Simulation summary

According to DFT-PBEsol, ordered In₀.₅Al₀.₅N (P3m1) (+1.5% uniaxial deformation along [0001]) has a calculated Eg (direct) of 0.538 eV. In experiments on In0.5Al0.5N (alloy, wurtzite, P63mc), the optical gap is 2.56 eV (film, sputtered on sapphire, degenerate n-type 10^20-10^21 cm-3, Burstein-Moss shifted).
According to HSE06@PBE, β-trisilicon tetranitride (applied [112̄0]–[11̄00] shear of +4.5%) has a calculated Eg (direct) of 6.023 eV. Experiment gives unstrained Si3N4 (c (cubic), Fd-3m) a band gap of 4.8 eV.
At the r2SCAN+D3(BJ) level, I1 In1 Te1 (P2₁/c) shows a calculated Eg (direct) of 1.510 eV.
According to DFT (LDA), C5 Si3 Ti2 (P3m1) has a calculated Eg (direct) of 1.103 eV.
According to revPBE, LaScO3 (P3m1) has a calculated Eg (direct) of 3.753 eV. In experiments on LaScO3 (Pnma), the band gap is 6.0 eV (onset of optical conductivity).
According to HSE06@PBE, Ag1 F1 S1 Sr1 (P4/nmm) has a calculated Eg (direct) of 2.307 eV.
At the HSE06@PBE level, Na3 Nb1 O8 (I4̄2m) shows a calculated Eg (direct) of 5.081 eV.
According to PBE0@PBE, ordered Cs₀.₅K₀.₅Cl (R3̄m) (biaxial ε∥ = +1%, (0001) plane) has a calculated Eg (direct) of 7.074 eV.
At the HSE06@PBE level, ordered Ga₀.₅Al₀.₅Sb (Cm) (applied [100]–[010] shear of +2.25%) shows a calculated Eg (direct) of 1.030 eV.
At the HSE06@PBE level, a freestanding sheet of tellurium(I) iodide (+1.5% in-plane biaxial strain) shows a calculated Eg (direct) of 1.531 eV.
According to HSE03, Hf2 O8 Si1 Ti1 (I4̄m2) (+2.4% uniaxial deformation along [110]) has a calculated Eg (direct) of 5.264 eV.
According to B3PW91, ordered W₀.₅Mo₀.₅Se₂ (P6̄m2) (biaxial ε∥ = +0.75%, (0001) plane) has a calculated Eg (direct) of 2.227 eV. When unstrained W0.5Mo0.5Se2 (alloy, P63/mmc) is measured, the smallest direct gap is 1.6 eV (80 K, reflectance).
According to PBE+rVV10L, Al1 La2 Lu1 O6 (R3) has a calculated Eg (direct) of 4.228 eV.
According to HSEsol, CuGaI4 (I-4) (+2.25% biaxial strain in the (001) plane, other dimensions held) has a calculated Eg (direct) of 2.931 eV.
At the HSE06@PBE level, ordered InSe₀.₅S₀.₅ (P3̄m1) (biaxial ε∥ = -0.5%, (0001) plane) shows a calculated Eg (direct) of 1.360 eV.
At the DFT (r2SCAN) level, 10H-ZnS (P63mc) (+1% biaxial strain in the (10-10) plane) shows a calculated Eg (direct) of 2.464 eV. In the lab, unstrained ZnS (cubic, F-43m) shows a band gap of 3.8 eV (single crystal).
At the PBE0@PBE level, SnGeSiN4 (Cm) (-0.5% biaxial strain in the (001) plane) shows a calculated Eg (direct) of 3.033 eV.
At the GW (G₀W₀@PBE) level, ordered Sc₀.₅In₀.₅N (P4/mmm) (+2.4% uniaxial deformation along [110]) shows a calculated Eg (direct) of 1.018 eV.
At the hybrid DFT (HSE06) level, Al1 As4 B4 N1 (R3m) shows a calculated Eg (direct) of 1.810 eV.
According to DFT-PBEsol, ordered Li₂CdSi₀.₅Ge₀.₅O₄ (Pm) has a calculated Eg (direct) of 2.862 eV.
According to PBE+D3(BJ), ordered AlTe₀.₅Se₀.₂₅S₀.₂₅ (P3m1) (0.5 GPa) has a calculated Eg (direct) of 1.182 eV.
At the B3LYP level, Hg2SeTe (R3m) (remark: doubtful: the k-mesh, or the interpolation on it, may be too coarse) shows a calculated Eg (direct) of 0.350 eV.
At the DFT-PBEsol level, ordered MoSe₁.₅Te₀.₅ (P3m1) shows a calculated Eg (direct) of 1.060 eV. Measurements on MoSe1.5Te0.5 (alloy, P63/mmc) find an optical gap of 1.42 eV (1 layer, photoluminescence peak).
At the DFT-PBEsol level, InAlPAs (Pmm2) (-3% biaxial strain in the (001) plane) shows a calculated Eg (direct) of 0.875 eV.
At the HSE06@PBE level, cubic barium zirconium oxide (-0.8% uniaxial deformation along [110]) shows a calculated Eg (direct) of 5.231 eV. Experimentally, unstrained BaZrO3 (cubic perovskite, Pm-3m) has a smallest direct gap of 4.89 eV (UV-visible transmittance).
According to r2SCAN+D3(BJ)-ATM, burnt lime (biaxial ε∥ = +3%, (001) plane) has a calculated Eg (direct) of 4.564 eV. In the lab, unstrained CaO (Fm-3m) shows a smallest direct gap of 7.08 eV (assigned to Γ though others put the least direct gap at X, at an unstated temperature).
According to PBE0@PBE, Al1 In2 N3 (P3̄m1) has a calculated Eg (direct) of 2.584 eV.
According to GW (G₀W₀@PBE), ordered WS₁.₅Se₀.₅ (P3m1) has a calculated Eg (direct) of 1.868 eV.
At the DFT-PBE level, Bi1 Cd1 F1 Sr1 (P4/nmm) (lattice parameters set to SrCdSbF values) shows a calculated Eg (direct) of 0.640 eV.
According to HSE06@PBE, TlAlO2 (Fd-3m) (on the lattice of KAlO2) has a calculated Eg (direct) of 3.762 eV.
At the DFT-PBE level, ordered Mo₀.₅W₀.₅SSe (P6̄m2) shows a calculated Eg (direct) of 1.141 eV. Experimentally, Mo0.5W0.5SSe (alloy, P63/mmc) has an optical gap of 1.74 eV (nanostructure, UV-Vis absorbance).
According to r2SCAN+D3(BJ), a freestanding sheet of aluminium triiodide (+3% in-plane biaxial strain) has a calculated Eg (direct) of 2.999 eV.